Simulation summary

Co3Sn2Se2 [R-3m], on the lattice of Co3Sn2S2; GGA-PBEsol; net magnetic moment: 0.1 μB/atom
trigonal SbBAs2 [P-3m1, No. 164]; rev-vdW-DF2 (remark: without LO-TO splitting); highest zone-center phonon frequency: 770 cm-1
monoclinic CoPd2NiGe4 [Pm, No. 6]; SevenNet-0 (machine-learned potential) (remark: doubtful: it relaxed to a cell whose proportions differ from the given one's by over 8%); formation energy: -0.3 eV/atom
hexagonal boron nitride, +1.2% biaxial strain in the (0001) plane; LDA; calculated smallest direct gap: 3.388 eV; vs measured: BN (hexagonal (layered), P63/mmc): smallest direct gap 6.42 eV (film, 300 K, photocurrent excitation spectroscopy)
SrPbTi2O6 [Amm2]; r²SCAN; mean electron effective mass: 0.80 m_e
BiSbSe3, ultrathin sheet, +2.25% biaxial strain in its plane; r2SCAN+D4; mean electron effective mass: 0.12 m_e
Hg2CdSeTe2 [Imm2]; PET-OMat-S (machine-learned potential); volume: 35 Å³/atom
monoclinic ordered NiGe0.25Si0.75 [Pm, No. 6]; GFN1-xTB (tight binding) (remark: doubtful: it relaxed to a cell whose proportions differ from the given one's by over 8%); lowest optical phonon at the zone centre (negative if imaginary): 77.13 cm⁻¹
trigonal ordered Mo0.5W0.5N [P-3m1, No. 164], -1.2% uniaxial strain along [0001]; GGA-PBE; volume: 10 Å³/atom
Ge2SeTe [Cm], -1% biaxial strain in the (010) plane; GGA-PBEsol (remark: doubtful: the gap is so narrow that the bands may be inverted); hole mass (harmonic mean over directions): 0.082 m_e
monoclinic In4GaAlP6 [Cm, No. 8]; r²SCAN (remark: doubtful: it includes the strain energy of another functional's geometry); formation energy: -0.4 eV/atom
cubic ordered Mg0.25Zn0.75Se [Pm-3m, No. 221]; GGA-PBEsol; formation energy: -0.6 eV/atom